Calculated properties

ordered NbWS3.5Se0.5 (P3m1), under +3.6% shear between [1-100] and [0001]; rev-vdW-DF2; D(E) averaged from about 0.4 eV below to about 0.4 eV above EF 0.382 states/eV per atom; elastic strain energy 0.813 meV atom⁻¹; shearing stress (τ) 0.350 GPa
Al6Te7Se (Pm), at 1.5 GPa; r2SCAN+D3(BJ) (remark: doubtful: the average over energy may be far from the value at the Fermi level itself, and can even change the other way); D(E) averaged from about 0.4 eV below to about 0.4 eV above EF 0.186 states/eV per atom
GeNiZr (Pnma), uniaxial strain ε = +3% along [100]; GGA-PBEsol; D(E) averaged from about 0.4 eV below to about 0.4 eV above EF 0.467 states/eV per atom; elastic strain energy 8.510 meV atom⁻¹; σ_uniaxial (tensile > 0) 5.951 GPa
Ca2FO3Sc (P4/nmm); LAK (remark: doubtful: it includes the strain energy of another functional's geometry); ΔEf -3.57 eV per atom
Ag4GeS8TiZn2 (C2); LC-ωPBE; calculated smallest valence-to-conduction band gap at the same k-point 7.497 eV
Sn4Se5S3 (Pm); PET-MAD-S 1.6+D3(BJ) (machine-learned potential); ΔEf -0.49 eV per atom
CuNiPdSi3Y3 (P-6), (0001) plane strained biaxially by +1.2%; HSE; calculated band gap 0.00 eV
AsC2GaMn4 (P-6m2), moments aligned ferromagnetically; r²SCAN (remark: doubtful); average volume per atom 11.5 Å³ per atom
Zr5Se4 (I4/m); PET-MAD-S 1.6 (machine-learned potential); average volume per atom 22.4 Å³ per atom
Pb3S4Sn (Pmm2), +2.4% strain along the [010] axis, no transverse cell relaxation; rev-vdW-DF2 (remark: doubtful: the gap is so narrow that the bands may be crossed or inverted); calculated smallest valence-to-conduction band gap at the same k-point 0.209 eV
ordered AlAs0.25Sb0.75 (Pmm2); AM05 (remark: doubtful: it includes the strain energy of another functional's geometry); total energy with respect to the I-42m-ordered phase 3.300 meV atom⁻¹
AgIr6Pt (P4/mmm); BEEF-vdW; average volume per atom 15.2 Å³ per atom
ordered AgGe0.5Si0.5Te2 (Aem2); r²SCAN (remark: doubtful); electron band mass 0.33 m₀
InNb3 (P6_3/mmc); r²SCAN; crystallographic density Dx 8.639 g/cc; mean NN distance 2.895 Å; lattice parameter along the a axis 6.008 Å; c lattice constant 4.840 Å; mean bond length between the Nb site and its 12 nearest neighbours 2.983 Å
CuNbPtW (Pmm2); r²SCAN; average volume per atom 15.0 Å³ per atom
FeHf4Zn (P4/mmm); GGA-PBEsol; ΔEf -0.18 eV per atom
niobium(IV) oxide (I4_1/amd), (001) plane strained biaxially by -3%; AM05; D(E) averaged from about 0.2 eV below to about 0.2 eV above EF 0.207 states/eV per atom
AgCrPd2 (P4/mmm), pressure: 8 GPa; rVV10; net magnetic moment μ 0.85 μ_B/atom
monoclinic niobium(IV) telluride (C2/m), (010) plane strained biaxially by +3%; r²SCAN; D(E) averaged from about 0.2 eV below to about 0.2 eV above EF 0.428 states/eV per atom; elastic strain energy 9.500 meV atom⁻¹; ⟨σ∥⟩ (tension positive) 1.831 GPa
Au8Fe2Nb (C2/m); r²SCAN; average volume per atom 16.7 Å³ per atom
MnNbPd6 (P4/mmm); LDA; net magnetic moment μ 0.56 μ_B/atom
Nb4Ta5 (I4/mmm), uniaxial strain ε = +3% along [001]; PET-MAD-S 1.6 (machine-learned potential); average volume per atom 18.3 Å³ per atom
B5GaN4P2 (P-6m2); MS-B86bl (remark: doubtful: it includes the strain energy of another functional's geometry); ΔEf 0.22 eV per atom
BiHg2InSr (C2/m); HSE (remark: doubtful: it includes the strain energy of another functional's geometry); ΔEf -0.39 eV per atom
AgBa2Cu4Sb3 (P-4m2); BEEF-vdW (remark: doubtful: it includes the strain energy of another functional's geometry); ΔEf -0.43 eV per atom
zircon scandium orthovanadate; MS-PBEl; calculated smallest valence-to-conduction band gap at the same k-point 3.065 eV; vs experimental value: optical gap 3.49 eV (77 K, lowest band of the luminescence excitation spectrum)
CuIn2NiRh (P3m1), pressure: 3 GPa; BEEF-vdW; D(E) averaged from about 0.2 eV below to about 0.2 eV above EF 0.544 states/eV per atom
CoCrPPt4 (P4/mmm); HSE; net magnetic moment μ 0.81 μ_B/atom
NaBaSrO6At (F-43m); HSE; average volume per atom 14.8 Å³ per atom
BeCdPb2S4 (P3m1); GGA-PBEsol; ΔEf -0.46 eV per atom
PbHfO3 (R3c); GGA-PBEsol; lattice parameter along the a axis 5.818 Å; c lattice constant 14.35 Å; crystallographic density Dx 10.27 g/cc; mean NN distance 2.142 Å
Pt8Sn (I4/mmm), +1.6% biaxial strain in the (110) plane; v2-sregTM; D(E) averaged from about 0.2 eV below to about 0.2 eV above EF 1.011 states/eV per atom